First-principles data

compound  space group  system  method  result  measured
ordered Sn0.5Ge0.5In2Se4  R3m, no. 160  -  PBEsol  reflectance at 589 nm 31.72 %; refractive index at 589 nm 3.224; extinction coefficient at 589 nm 1.022; refractive index at 193 nm 1.148; extinction coefficient at 193 nm 2.156  -
Br2Cl2In2Pb  C2/m, no. 12  -  r²SCAN+rVV10  volume 33 Å³/atom  -
C6FeK2MnN6  Fm-3m, no. 225  -  LDA  net moment 0.3 μB/atom  -
TaVP2O10  P4mm  at 2 GPa  HSE06  calculated smallest direct gap 3.200 eV; median energy of the optical transitions 9.444 eV  -
strontium lutetium iron oxide Sr2LuFeO6  Fm-3m, no. 225  -  vdW-DF2  net moment 0.3 μB/atom  -
CsLiHgF6  P-31c  -  mTASK  calculated band gap 0.0 eV  -
ordered In0.4Ga0.6P0.8Sb0.2  Cm, no. 8  -  PET-MAD-S 1.6 (machine-learned potential)  energy of formation -0.4 eV/atom  -
kyanite (Al2O5Si)  P-1, no. 2  under uniaxial strain of -2.4% in the [100] direction  r²SCAN  volume 9 Å³/atom  unstrained Al2O5Si (P-1): volume = 9.13 Å³/atom (diffraction)